{"formula": "(0 0 1) TaAlO₄ surface", "sg": "C2/m, no. 12", "case": "d_slab = 18.6 Å", "xc": "WC", "computed direct band gap [eV]": 3.868}
{"formula": "WMoO2S2", "sg": "P-6m2", "xc": "PBE+D3(BJ)", "unit cell dimension a [Å]": 2.970, "c-axis lattice parameter [Å]": 11.25}
{"formula": "Al₁₁NiTi₄", "sg": "P4mm, no. 99", "case": "V_Al× center (site 7 of 7), 32-atom supercell", "xc": "DFT (PBE)", "remark": "doubtful", "net magnetic moment of the simulation cell (spin only) [μB]": 0.717}
{"formula": "Ti₃NbSi₂Ge₂", "sg": "Pmmm, no. 47", "case": "Al_Ge center, doped with 12.5% aluminum", "xc": "r2SCAN meta-GGA", "density of states N(E) averaged over approximately E_F ± 0.4 eV [states/eV per atom]": 0.556}
{"formula": "MgSiO₃ ilmenite", "xc": "DFT (PBE)", "atomic volume [Å³/atom]": 9.2, "observed": "volume 8.75 Å³/atom (diffraction)"}
{"formula": "HfZr4Se10", "sg": "R-3m", "case": "(0001) surface, 15.0 Å film", "xc": "DFT (PBE)", "density of states N(E) averaged over approximately E_F ± 0.2 eV [states/eV per atom]": 0.259}
{"formula": "Pb₄S₂SeTe", "sg": "P-1, no. 2", "case": "V_Te× center, 32-site supercell, all Δμ = 0 relative to the elemental phases", "xc": "DFT-LDA", "remark": "doubtful", "formation energy [eV]": 1.85}
{"formula": "TiHfSe₂Te₂", "sg": "P3m1, no. 156", "case": "As_Se center (next to 3 Hf), doped with 25% arsenic", "xc": "DFT (PBEsol)", "density of states N(E) averaged over approximately E_F ± 0.4 eV [states/eV per atom]": 0.413}